We ran B1WC on Te (space group P3₁21, trigonal) (at p = 1 GPa) and found that its volume is 31.5 Å³/atom. Measurements on Te (P3121) at ambient pressure find a volume of 34.00 Å³/atom (diffraction).
When TlGaO₂Cl₂ (space group C2/c, monoclinic) is calculated with SCAN+rVV10, the volume is 18.5 Å³/atom.
We ran PBEsol on Pd₂AuIn (space group P4/mmm, tetragonal) and found that its volume is 16.2 Å³/atom.
We ran PBEsol on LaOF (space group P4/nmm, tetragonal) and found that its volume is 13.9 Å³/atom. Measurements on it find a volume of 16.32 Å³/atom (diffraction).
We ran LDA on Hf₂Mn₃Ga (space group R3̄m, rhombohedral) and found that its volume is 13.6 Å³/atom.
We ran SCAN on Ta₂CrMn (space group P4/mmm, tetragonal) and found that its volume is 14.1 Å³/atom.
We ran PBEsol on NbMoGe₄ (space group C2/m, monoclinic) and found that its volume is 15.4 Å³/atom.
We ran HSE06+D3(BJ) on Sn2S3Te (space group C2/m) and found that its volume is 24.0 Å³/atom.
We ran HSE06 on Pt₃Ga (space group Fmmm, orthorhombic) and found that its volume is 15.0 Å³/atom. In the lab, Pt3Ga (P4/mbm) shows a volume of 14.76 Å³/atom (diffraction).
We ran HSE06 on In₃Ga₂P₃Sb₂ (space group R3m, rhombohedral) (uniaxial strain ∥ [11̄00]: +2%) and found that its volume is 27.2 Å³/atom.
When SrZnInSi₂ (space group Imm2, orthorhombic) is calculated with PBEsol, the volume is 21.0 Å³/atom.
When Ti3NbN2 (space group Imm2) is calculated with PBEsol, the volume is 12.6 Å³/atom.
We ran PET-OMAD-S (machine-learned potential) on La₂Ru₂GeSi (space group P4mm, tetragonal) (at p = 4 GPa) and found that its volume is 20.1 Å³/atom.
When MgZnGe₂As₄ (space group I4̄, tetragonal) is calculated with LAK, the volume is 24.7 Å³/atom.
We ran LDA on O1-NiO₂ (uniaxial strain ∥ [11̄00]: -0.8%) (remark: doubtful: it relaxed to a cell whose proportions differ from the given one's by over 8%) and found that its volume is 9.2 Å³/atom.
We ran Stillinger-Weber (force field) on Hg₅S₂Te₃ (space group Imm2, orthorhombic) and found that its volume is 29.9 Å³/atom.
When SrGeTe₂ (space group R3̄m, rhombohedral) is calculated with r²SCAN, the volume is 32.4 Å³/atom.
When Hg4SeTe3 (space group Pmm2) is calculated with PET-MAD-S 1.6+D3(BJ) (machine-learned potential), the volume is 33.4 Å³/atom.
We ran r²SCAN on cubic Mn3Ga (space group Fm-3m) (remark: doubtful) and found that its volume is 14.6 Å³/atom.
When BaAg2Te2 (space group P-3m1) is calculated with PET-OMat-S (machine-learned potential), the volume is 32.0 Å³/atom.
We ran r2SCAN+SOC on TiPdZnAl (space group F4̄3m, cubic) and found that its volume is 14.8 Å³/atom.
We ran MACE-MPA-0 (machine-learned potential) on Nb2B (space group R3m) and found that its volume is 14.5 Å³/atom.
When Ag₂O₃ (space group Fdd2, orthorhombic) (uniaxial strain ∥ [001]: +1.5%) is calculated with AM05, the volume is 12.6 Å³/atom. As measured, unstrained Ag2O3 (Fdd2) has a volume of 12.36 Å³/atom (diffraction).
We ran r²SCAN on Zr₂Ni₂Sn (space group Cmmm, orthorhombic) and found that its volume is 17.6 Å³/atom. Experiment gives Zr2Ni2Sn (P4/mbm) a volume of 17.05 Å³/atom (diffraction).
When Mg₂Ta₂O₇ (space group Fd3̄m, cubic) is calculated with MS1, the volume is 12.1 Å³/atom.
We ran PBEsol on Mg₃BN₃ (space group P4/mmm, tetragonal) (uniaxial strain ∥ [110]: -1.2%) and found that its volume is 10.6 Å³/atom. In the lab, unstrained Mg3BN3 (P63/mmc) shows a volume of 12.46 Å³/atom (diffraction).
When Li₂CdSiSe₂Te₂ (space group Fmm2, orthorhombic) is calculated with SevenNet-0+D3(BJ) (machine-learned potential), the volume is 25.9 Å³/atom.
We ran WC on GeSiC₂ (space group P4̄m2, tetragonal) (at p = 8 GPa) and found that its volume is 10.7 Å³/atom.
When Ga₄TeSeS₂ (space group Cm, monoclinic) ((100) plane strained biaxially by +2%) is calculated with PET-OMAD-S+D3(BJ) (machine-learned potential), the volume is 23.9 Å³/atom.
When Cd₃Sn₃S₂Se₄ (space group P3̄m1, trigonal) is calculated with PET-OMat-S (machine-learned potential), the volume is 24.7 Å³/atom.
We ran PET-OMAD-S (machine-learned potential) on In₂AlN₃ (space group P3m1, trigonal) (at p = 10 GPa) and found that its volume is 13.0 Å³/atom.
When InAl₃P₃As (space group Pmm2, orthorhombic) is calculated with PBEsol, the volume is 22.2 Å³/atom.